DFT results

Within PBE, the (0 1 0) surface plane of monoclinic WMo2AlN4 (Cm) (slab thickness = 7.7 Å) is found to have a mean distance to the closest neighbouring atom of 1.924 Å, a slab thickness between the outermost nuclei of 6.425 Å and a shortest interatomic distance of 1.804 Å. Within PBE+D3(BJ), hexagonal BiTeCl (P63mc) (at a (0001) biaxial strain of +4.5%, indices referred to the ordered structure's axes) is found to have a unit-cell parameter a of 4.435 Å and a c-axis lattice parameter of 11.64 Å. In the lab, BiTeCl (hexagonal layered low-pressure phase, P63mc) shows a = 4.245, c = 12.399 Å (single crystal, single-crystal XRD). Within PBEsol, a neutral Hf vacancy in Hf2Ti5N7 (P-1) (28-atom cell, from the pure elements) is found to have a defect formation enthalpy ΔHf of 3.49 eV. Within PBEsol, trigonal In9Al2GaN12 (P31m) is found to have a heat of formation of -0.26 eV/atom. tetragonal BeFeNi2 (P4/mmm) was studied in PBEsol, where its calculated band gap Eg equals 0.00 eV. Within r2SCAN+rVV10, tetragonal TaNbAl6 (P4/mmm) is found to have a D(E) averaged from about 0.4 eV below to about 0.4 eV above EF of 0.131 states/eV per atom. Within PET-MAD-S 1.6 (machine-learned potential), HfMoN2 (P-6m2) is found to have an atomic volume of 10.6 Å^3/atom. Within r2SCAN, the Sn_As defect in rhombohedral Sr3As2O8 (R-3m) (site fraction 1/4) is found to have a net spin magnetisation per cell of 1 μB and a largest on-site spin moment of 0.305 μB. Within EAM (force field), Fe4Pt3Pd (Cmmm) is found to have a bulk elastic modulus of 206 GPa. Within PBE, a thin film exposing the (10-10) face of AuCuSn2 (approximately 7 Å thick, with In on the outermost Sn sites) is found to have a work function Φ of 3.65 eV. The neutral V_W defect (next to 3 Se and 3 Te) in trigonal W2SeTe3 (P3m1) (24-site supercell, all Δμ = 0 relative to the elemental phases) was studied in rev-vdW-DF2, where its defect formation enthalpy ΔHf equals 2.97 eV. Li4Fe4S4TeSe3 (P3m1) was studied in PBEsol (remark: doubtful: it includes the strain energy of another functional's geometry), where its ΔE_mix vs. P3m1 LiFeSSe and P3m1 LiFeSTe equals -3.052 meV/atom. The (0 0 1) surface plane of c-Si (hydrogen-terminated film, 8.2 Å thick) was studied in HSE06@PBE, where its calculated band gap Eg equals 2.15 eV. As measured, bulk Si (crystalline, Fd-3m) has a band gap of 1.1 eV. Within MACE-MPA-0 (machine-learned potential), rhombohedral Na4O12IBr3 (R3) is found to have a bulk elastic modulus of 22 GPa. Within PBEsol0, the (0 0 1) surface plane of tetragonal In2MoO6 (P42/mnm) (slab thickness = 19.3 Å) is found to have an ionization potential of 5.89 eV. delafossite YCuO2 (R-3m) was studied in MACE-MPA-0 (machine-learned potential), where its atomic volume equals 15.9 Å^3/atom.